AlO₄Ta (space group No. 12), (100) surface plane, d_slab = 17.4 Å by DFT (LDA) => ionization potential 7.78 eV
Cs2BrI (space group P4/mmm), (110) surface, 12.4 Å film by PBE+SOC => ionization potential 4.86 eV
KNaTe (space group Pnma), (001) surface, 13.9 Å film by HSE06@PBE => ionization potential 4.01 eV
SSe₅Sn₃ (space group No. 8), sheet, thickness of 2 layers by r2SCAN+rVV10 (remark: doubtful) => ionization potential 6.29 eV
GeSb₂SeTe₃, sheet by DFT-PBEsol (remark: doubtful) => ionization potential 4.95 eV
Cd2AsCl (space group P3m1), (11-20) surface, 4.4 Å film by revPBE+D3(BJ) => ionization potential 5.35 eV
zincite (OZn), (10-10) surface plane, d_slab = 8.5 Å by DFT (LDA) => ionization potential 6.24 eV [experimental value: ionisation energy 7.82 eV ((10-10) face)]
As₂Te₃, sheet by PBE+D3(BJ) => ionization potential 4.30 eV
HgMg₂Se₄Zn (space group No. 8), (010) surface plane, d_slab = 10.5 Å by DFT-PBEsol => ionization potential 5.89 eV
BaTlSiH (space group P3m1), (11-20) surface, 4.5 Å film by DFT (LDA) => ionization potential 3.75 eV
Ga₄InPSb₄ (space group No. 8), (010) surface plane, d_slab = 6.4 Å by DFT-PBEsol => ionization potential 4.74 eV
Cs₂F₆Si (space group No. 225), (110) surface plane, d_slab = 12.5 Å by vdW-DF2 => ionization potential 8.10 eV